Simulation summary

compound	symmetry	system	method	remark	result	observed
Ta41Sb8Se8	C2	-	r²SCAN	-	mean atomic volume 20.4 A^3/atom	-
Mg2InSbN4	Pmn21	N vacancy	a hydrogen-like model (on r2SCAN's band mass)	a hydrogen-like estimate	DD-RSH-CAM donor ionization energy 0.03 eV	-
V3Mo2O12	Pbcn	-	r²SCAN	-	formation energy -2.35 eV per atom	-
Zr6CN3	R3	-	r²SCAN	-	formation energy -1.36 eV per atom	-
CoGeTeO6	P42nm	-	r2SCAN+U	-	bulk elastic modulus 209 GPa	-
CuGaW2O8	C2/c	-	HSE	-	computed bandgap 2.13 eV	-
Hf2PN2	P63/mmc	-	r²SCAN	-	magnetic moment 0.00 μ_B/atom	-
Pd6Ge2Bi(11-22) surface	P-62c	-	r²SCAN	-	non-dissociative H2 adsorption energy with the r2SCAN functional -0.33 eV	-
Cu2SiTe3	Cc	-	the study of doping limits (r2SCAN, against HSE06's band edges)	-	p-type dopability limit above the valence band edge -0.70 eV; n-type Fermi-level pinning position below the conduction band edge 0.51 eV	-
CsSc3Te5	C2/m	-	r²SCAN	-	shear modulus 18 GPa; Young's modulus 44 GPa	-
Ag2BeO4	P4/nmm	-	r2SCAN+rVV10	-	crystal density 5.83 g/cm³; ΔE vs. competing phases 103 meV atom⁻¹; cohesive energy per atom 3.97 eV per atom	-
HgMo7Si14N28	P-6m2	-	r²SCAN	-	mean atomic volume 10.8 A^3/atom	-
CuTe2O4I	Pca21	-	r2SCAN+rVV10	-	mean atomic volume 18.5 A^3/atom	-
Sr2LaCu2ZnSi3(302) surface	Cmcm	-	LDA	-	work function Φ 3.62 eV	-
Cs2Zn13Al2	P321	-	r2SCAN+rVV10	-	mean atomic volume 22.1 A^3/atom	-
Ir2Au2Be3	I4/mmm	-	r²SCAN	-	mean atomic volume 12.3 A^3/atom	-
Cr2(TeO3)3(0001) surface	P-3c1	-	r²SCAN	-	ionization potential (IP) 4.25 eV	-
OsIr2	P3112	-	r2SCAN+rVV10	-	formation energy 0.01 eV per atom	-
Ba4Zn4Ge19	R3c	(11-20) surface	r²SCAN	-	surface energy 0.79 J m-2	-
W8ReAl2Si6	I4mm	-	r²SCAN	-	ΔE vs. competing phases 6 meV atom⁻¹; cohesive energy per atom 6.51 eV per atom; N(EF) 0.18 per eV per atom	-
Li2Ga	P6/mmm	-	r²SCAN	-	formation energy -0.29 eV per atom	Li2Ga (Cmcm): formation enthalpy = -73.8 kJ/mol (by direct reaction calorimetry)
B10O9N4	P-6	-	r²SCAN	-	shear modulus 38 GPa; Young's modulus 90 GPa	-
PtZnGe	F-43m	(331) surface	r2SCAN+rVV10	-	surface energy 1.27 J m-2	-
CuRh2Se2S2(100) surface	F-43m	-	r²SCAN	-	adsorption energy of N2 calculated with the r²SCAN functional -0.26 eV	-